- TiSi2O6 (C2): HSE06 calculated band gap 6.16 eV
- Hf3Si2 (P4/mbm, No. 127): optB86b-vdW formation energy -0.80 eV per atom
- orthorhombic beryllium silicon nitride: r2SCAN lattice thermal conductivity along a at 300 K by the Boltzmann equation in r2SCAN 146.64 W/(m K), lattice thermal conductivity along b at 300 K by the Boltzmann equation in r2SCAN 140.83 W/(m K), lattice thermal conductivity along c at 300 K by the Boltzmann equation in r2SCAN 145.90 W/(m K), free path beyond which half of the heat is carried at 300 K by the Boltzmann equation in r2SCAN 192.7 nm, mean lattice thermal conductivity with one isotope of each element at 300 K by the Boltzmann equation in r2SCAN 149.78 W/(m K), share of the heat-carrying phonons' scattering that is by four-phonon collisions at 300 K by the Boltzmann equation in r2SCAN 2.0 %
- ZnInAsTe (Pmn21, No. 31): HSE06 calculated least direct gap 1.24 eV
- K3TaO4 (Fmm2, No. 42): r2SCAN lattice thermal conductivity in its best direction at 300 K by the Boltzmann equation in r2SCAN 1.58 W/(m K)
- Sc9Al3O2 (P-3m1): r2SCAN magnetic moment 0.26 μB per atom
- Sr2La2O5 (Cmce, No. 64): MPB, on r²SCAN with the gap of HSE06 shortest wavelength at which a waveguide's dispersion is anomalous 595 nm
- Ti13Ni2 (P-1, No. 2): r²SCAN+rVV10 ratio of the second-greatest to the greatest of the three principal plasma energies 0.89, share of sunlight that a flat surface absorbs 40 %, transmittance of daylight through a film 10 nm thick 20 %, plasmonic quality −ε1/ε2 at 633 nm 0.03, reflectance at 633 nm 57 %, contrast of the reflectance between polarisations at 633 nm 3 points
- crednerite CuMnO2: HSE06, on the structure from r²SCAN, of the electrons alone, at long wavelengths birefringence 0.488, refractive index 2.405
- SiSeS (P21/c, No. 14): r2SCAN electronic permittivity by r2SCAN 4.95
- YRuCu (Imma): r2SCAN root-mean-square Fermi velocity 4.60 10⁵ m/s, plasma frequency along a 3.45 eV, plasma frequency along b 5.43 eV, plasma frequency along c 3.59 eV
- In2SbAs (I-42d, No. 122): HSE06 calculated band gap 0.32 eV; vs experiment: InAs0.50Sb0.50 (alloy, zinc blende, F-43m): band gap 0.11 eV (film, 5 K, magneto-infrared transmission)
- Cu2InBSe4 (I-4, No. 82): r2SCAN electronic permittivity by r2SCAN 9.33
- RbSbBrF3 (P-1, No. 2): HSE06 calculated band gap 4.76 eV
- CrCoSi (Pnma): r2SCAN share of the positive part of the expansion at 300 K that modes with a negative Grüneisen parameter cancel, by r2SCAN 0.00 %, mean linear thermal expansion at 300 K in the full quasi-harmonic approximation by r2SCAN 9.2 10⁻⁶/K
- Sb2OSe2 (P4/nmm, No. 129): vdW-DF-cx calculated band gap 0.00 eV